gallium oxide (Ga2O3) (Pnma) (+2.25% uniaxial strain along [100]) was studied in LDA, where its computed minimum direct band gap equals 1.502 eV. In the lab, unstrained Ga2O3 (β, C2/m) shows a smallest direct gap of 4.9 eV (ARPES).
palladium monotelluride (PdTe) (F-43m) was studied in r2SCAN, where its bulk modulus B equals 76 GPa.
Within PBEsol, zinc-blende GaSb (F-43m) is found to have a VRH shear modulus G of 30.79 GPa, an E_VRH of 77.32 GPa, a second-order elastic constant C11 of 81.92 GPa, a second-order elastic constant C12 of 38.19 GPa, a second-order elastic constant C44 of 38.72 GPa and a Poisson's ratio ν_H in the Hill approximation of 0.256. In experiments on GaSb (F-43m), the shear modulus is 34.2 GPa (isotropic average of measured elastic constants), the Young's modulus is 76 GPa (cubic, 298 K), the C11 is 88.5 GPa (cubic, 298 K), the C12 is 40.23 GPa (single crystal, 300 K), the C44 is 43.22 GPa (single crystal, 300 K) and the Poisson's ratio is 0.248 (isotropic average of measured elastic constants).
Within WC, PtCoO2 delafossite is found to have a computed bandgap energy of 0.0 eV. When it is measured, the band gap is 0 eV (delafossite 3R, metallic, no gap).
Within r2SCAN, Mn7Pd9 (I4/mmm) is found to have a volume per atom of 15 A^3/atom.
Bi3PS3Te3 (Pm) was studied in r2SCAN+rVV10, where its volume per atom equals 29 A^3/atom.
Within PET-OMAD-S (machine-learned potential), ZnScAlTe4 (I-4) is found to have a second-order elastic constant C44 of 13.75 GPa, a Poisson's ratio ν_H in the Hill approximation of 0.349, a longitudinal wave velocity of the polycrystalline aggregate of 2.755 km/s, a transverse acoustic velocity v_T in polycrystalline form of 1.325 km/s and a Debye temperature (elastic) of 139.7 K.
Within r2SCAN, ordered Rb1.5K0.5CuSb (Pm) is found to have a volume per atom of 35 A^3/atom.
MgV2O5 (Cmcm) (+1.2% uniaxial strain along [001]) was studied in PET-OMat-S (machine-learned potential), where its strain-induced change in total energy equals 0.500 meV atom⁻¹ and its axial stress under uniaxial loading (tensile positive) equals 1.058 GPa.
CaMgSb (I4/mmm) was studied in LDA, where its density of states within about 0.2 eV of the Fermi energy equals 0.254 states/eV per atom.
Within HSE06, ordered CrTa0.5Nb0.5C2 (Imma) (Imma order with 46% unlike pairs) is found to have a density of states within about 0.4 eV of the Fermi energy of 0.174 states/eV per atom, a DOS spin polarization near E_F of 2.00 % and a maximum local spin moment of 2.525 μB.
Within HSE06, Cs2SnPbSe6 (P1) (-2% biaxial strain in the (001) plane) (remark: doubtful: it relaxed to a cell whose proportions differ from the given one's by over 8%) is found to have a volume per atom of 37 A^3/atom.